Simulation summary

OsO2Cl [Cmcm, orthorhombic] by DFT (r2SCAN) -> density 6.19 g/cm³, energy above competing phases 75 meV/atom, cohesive energy 4.66 eV/atom, states at Fermi level 0.50 per eV per atom
Sn2TeBr2 [P-3m1] by r²SCAN+rVV10 -> calculated band gap 1.32 eV
lanthanum indium tin telluride (La3In3SnTe7) [R3, rhombohedral] by r²SCAN+rVV10 (remark: without LO-TO splitting) -> highest zone-center phonon frequency 140 cm-1
calcium cadmium arsenide (CaCd2As2) [P-3m1, trigonal] by hybrid DFT (HSE06) -> calculated band gap 0.95 eV
ruthenium beryllium silicide (Ru2BeSi) [Fm-3m, cubic] by anisotropic Eliashberg theory in PBEsol -> superconducting temperature by anisotropic Eliashberg theory 0.8 K
zirconium titanium oxide (ZrTiO4) [P2/c, monoclinic] by DFT (r2SCAN) -> electronic permittivity 5.66, lowest optical vibration at Γ 140 cm⁻¹, highest vibration at Γ, with the longitudinal shift 830 cm⁻¹, mean frequency of the polar vibrations 229 cm⁻¹
Bi2BrCl7 [P1, triclinic] by r²SCAN+rVV10 -> field gradient Vzz at Br 120.60 10²¹ V/m², asymmetry η of the gradient at Br 0.02, quadrupole resonance frequency of ⁷⁹Br 450.1 MHz, quadrupole coupling of ⁷⁹Br 900.2 MHz
lithium tantalum tungsten oxide (Li5Ta5W3O24) [R3, rhombohedral] by hybrid DFT (HSE06) -> calculated band gap 4.51 eV
strontium ruthenium arsenide (SrRu2As2) [I4/mmm, tetragonal] by DFT (r2SCAN) -> net magnetic moment 0.00 μB/atom
LiOsO2Cl2 [I-4m2, tetragonal] by DFT (r2SCAN) -> density 4.74 g/cm³, cohesive energy 4.28 eV/atom, states at Fermi level 0.224 per eV per atom
Li2RhSn [F-43m] by DFT (PBEsol) -> density 6.55 g/cm³, states at Fermi level 0.45 per eV per atom
barium niobium vanadium oxide (Ba2Nb3VO12) [P1, triclinic] by DFT (r2SCAN) -> electronic permittivity 4.81, lowest optical vibration at Γ 57 cm⁻¹, highest vibration at Γ, with the longitudinal shift 928 cm⁻¹, mean frequency of the polar vibrations 103 cm⁻¹
scandium platinum germanide (ScPtGe) [Pnma, orthorhombic] by r²SCAN, for the best-conducting or the mean polarisation -> energy of the lowest plasmon for the best-conducting or the mean polarisation 16.86 eV
zinc bromide (ZnBr2) [I-42d, tetragonal] by DFT (r2SCAN) -> density 4.11 g/cm³, energy above competing phases -1042 meV/atom, cohesive energy 2.42 eV/atom; vs lab value: ZnBr2 (I41/acd): density = 4.21 g/cm³ (298 K), cohesive energy = 159.6 kcal/mol (298 K)
cesium aluminum chloride (Cs3AlCl6) [Fm-3m, cubic] by r²SCAN+rVV10 -> formation energy -2.17 eV/atom
monoclinic V6C5 [C2/m, monoclinic] by DFT (r2SCAN) -> volume 9.7 Å³/atom; vs lab value: V6C5 (P3112): volume = 9.79 Å³/atom (diffraction)
NaSCN [Pnma, orthorhombic] by DFT (r2SCAN) -> net magnetic moment 0.00 μB/atom
Mg-Pt-Sn compound MgPtSn [P-62m, hexagonal] by DFT (r2SCAN) -> density 9.78 g/cm³, energy above competing phases 86 meV/atom, cohesive energy 4.20 eV/atom, states at Fermi level 0.32 per eV per atom
LiBe2H3I2 [P321, trigonal] by hybrid DFT (HSE06) -> calculated least direct gap 4.70 eV
Li-Pt-Al compound Li2Pt3Al6 [P-3m1, trigonal], wavelength: 633, thickness: 10 by PBEsol, for the best-conducting or the mean polarisation -> energy of the lowest plasmon for the best-conducting or the mean polarisation 2.35 eV
Ga7Sb5Se2I2 [Imm2, orthorhombic] by hybrid DFT (HSE06) -> calculated least direct gap 0.87 eV
cubic Rb2Se by r²SCAN+rVV10 -> calculated band gap 2.12 eV
Lu-Sc-Rh compound LuScRh2 [Fm-3m, cubic] by DFT (r2SCAN) -> phonon-limited resistivity at 300 K 3.5 μΩ cm
NaTiO(PO4) [Cc, monoclinic] by DFT (r2SCAN) -> formation energy -2.81 eV/atom
cadmium indium telluride (Cd7In2Te10) [C2, monoclinic] by HSE06+D3 -> volume 33.5 Å³/atom
CaAl2Si2-type BaMg2As2 [P-3m1], temperature: 300, bands: hse06, carriers: electrons, doping: 19 by AMSET (r²SCAN's bands fitted to HSE06's, with spin-orbit coupling) -> mobility of electrons at 300 K by AMSET 57 cm²/(V s), mobility of electrons at 300 K by AMSET along the second-best axis 77 cm²/(V s), share of polar phonons in the pure crystal's scattering of electrons at 300 K 97 %, rate at which polar phonons scatter electrons in the pure crystal at 300 K 79.0 per ps, mobility with 10¹⁹ electrons per cm³ at 300 K by AMSET 94 cm²/(V s), conductivity with 10¹⁹ electrons per cm³ at 300 K by AMSET 151 S/cm
sodium copper telluride (NaCuTe2) [P4/nmm, tetragonal] by r²SCAN+rVV10 -> formation energy -0.44 eV/atom
PbSO4 [I41/a, tetragonal] by DFT (r2SCAN) -> formation energy -1.56 eV/atom; vs lab value: PbSO4 (anglesite, Pnma): formation enthalpy = -919.94 kJ/mol (298 K)
scandium boride (ScB) [P63/mmc, hexagonal] by r²SCAN+rVV10 -> volume 13.7 Å³/atom
Hf2N2Se [Immm] by hybrid DFT (HSE06) -> calculated band gap 2.94 eV
rubidium scandium oxide (RbScO2) [I-42d, tetragonal] by hybrid DFT (HSE06) -> net magnetic moment 0.00 μB/atom
lutetium indium fluoride (LuInF6) [R-3, rhombohedral] by DFT (r2SCAN) -> static dielectric constant 5.8